- CuO (Fm-3m): r2SCAN-L volume 9.4 Å³/atom [measured: CuO (C2/c): volume 10.13 Å³/atom (diffraction)]
- Hf2GeSb (No. 194), neutral Ge-on-Hf antisite, 32-atom host supercell: TM density of states within about 0.4 eV of the Fermi level 0.457 states/eV per atom
- Sn3Ge3Se5Te (No. 156), neutral interstitial Se, relative to the pure elements, supercell of 36 atoms: AM05 (remark: doubtful: it includes the strain energy of another functional's geometry) formation energy 1.59 eV
- LaNiO6At (P312), neutral Ar interstitial, 27-atom cell: AM05+U calculated widest gap near the Fermi level 0.418 eV, calculated gap between filled and empty levels 0.418 eV